crystal; symmetry; case; theory; result; measured
MoIr2Rh4Ga; P4/mmm; -; r2SCAN meta-GGA; K_0 286 GPa; -
LiCaUF8; I-4; neutral H interstitial, 33-atom cell; GGA-PBEsol; greatest distance moved by any host atom 0.543 Å; -
LiLuSeS; P1; -; r2SCAN meta-GGA; "hole effective mass (harmonic mean over directions) 0.700 m0; Voigt–Reuss–Hill shear modulus 31.79 GPa; E_Hill 78.64 GPa; energy relative to the composition-weighted average of LiLuS2 and LiLuSe2 in their R-3m forms 6.397 meV/atom; Voigt-Reuss-Hill Poisson ratio ν_VRH 0.237; longitudinal wave speed c_L in a polycrystal 3.970 km/s"; -
Zr2Ni2Sb; P4/mbm; (100) surface, 10.2 Å film; PBEsol+DMFT; "largest local d moment surviving at long times in the paramagnet 0.065 μB; maximum short-time (τ = 0) d-shell moment 1.030 μB; quasiparticle mass renormalisation 1.110"; -
CoV; Pm-3m, cubic; (110) face, 8.1 Å film; GGA-PBEsol; WF 4.6 eV; -
Y3Si; -; (010) slab, about 14 Å thick, with La for the outermost Y; BEEF-vdW; WF 2.8 eV; -
BeHg3S4; P-43m, cubic; -; r2SCAN meta-GGA; "ω_max(Γ) of the simulation cell 464.4 cm^-1; Voigt-Reuss-Hill Poisson ratio ν_VRH 0.348; longitudinal wave speed c_L in a polycrystal 3.769 km/s; speed of sound (shear waves, polycrystal) 1.819 km/s; Debye temperature (elastic) 215.6 K"; -
BaMgF4; Cmc2_1, orthorhombic; (010) face, 14.6 Å film; HSE06 hybrid DFT; calculated E_g^dir 8.575 eV; bulk BaMgF4 (Cmc21): optical gap = 9.5 eV (absorption onset from transmission and excitation spectra)